crystal & space group & case & functional & remark & ionisation energy [eV] & observed \\
\hline
InGa3Sb4 & R3m & (11-20) surface, 4.5 Å film & LDA & - & 4.95 & - \\
In3Se2S & Cm & sheet, 2 layers & r²SCAN+D3(BJ) & doubtful & 5.94 & - \\
ScGaN2 & Pmmn & (010) surface, 6.7 Å film & LDA & - & 4.63 & - \\
Sc2Ge2S5 & P-3m1 & sheet, 2 layers & rev-vdW-DF2 & - & 6.19 & - \\
Ga1 Sb1 & - & (110) thin film, ~11 Å thick, outermost Sb replaced by Bi & SCAN & - & 4.30 & - \\
CdI2-type H$_{2}$ZnO$_{2}$ & - & nanosheet, 2 layers thick & PBE+D3(BJ) & - & 3.88 & - \\
graphite (C) & P63/mmc & sheet, 4 layers & optB88-vdW & - & 4.62 & C (graphene, P6/mmm): ionisation energy 4.6 eV (monolayer) \\
Sb2 Se1 Te2 & R3m & nanosheet, 1L & vdW-DF-cx & doubtful & 5.52 & - \\
(010) Ge3 Si1 Sn2 surface & Cm & d$_{slab}$ = 8.4 Å, hydrogen termination & PBE & - & 4.25 & - \\
GeSiO4 & P21 & (001) surface, 14.1 Å film & HSE06@PBE & - & 9.52 & - \\
(111) vacancy-ordered double perovskite Cs$_{2}$SnI$_{6}$ surface & - & 6.7-Å-thick slab & HSE03 & - & 6.21 & Cs2SnI6 (Fm-3m): ionisation energy 5.94 eV (powder, 300 K, UPS) \\
(010) ordered Hf$_{0.5}$Zr$_{0.5}$O$_{2}$ surface & Pc & 15.0-Å-thick slab & HSE06@PBE & - & 8.24 & - \\
orthorhombic PdS2 & Pbca & sheet, 4 layers & rev-vdW-DF2 & - & 5.11 & - \\
(010) ordered Ga$_{0.5}$Al$_{0.5}$As$_{0.5}$Sb$_{0.5}$ surface & Cm & 4.2-Å-thick slab & HSE06@PBE & - & 5.71 & - \\
Bi2Br3I3 & Cm & sheet, 2 layers & PBE+D3(BJ) & doubtful & 6.44 & - \\
(100) O2 Zr1 surface & C2/m & 12.6-Å-thick slab & revPBE & - & 6.97 & - \\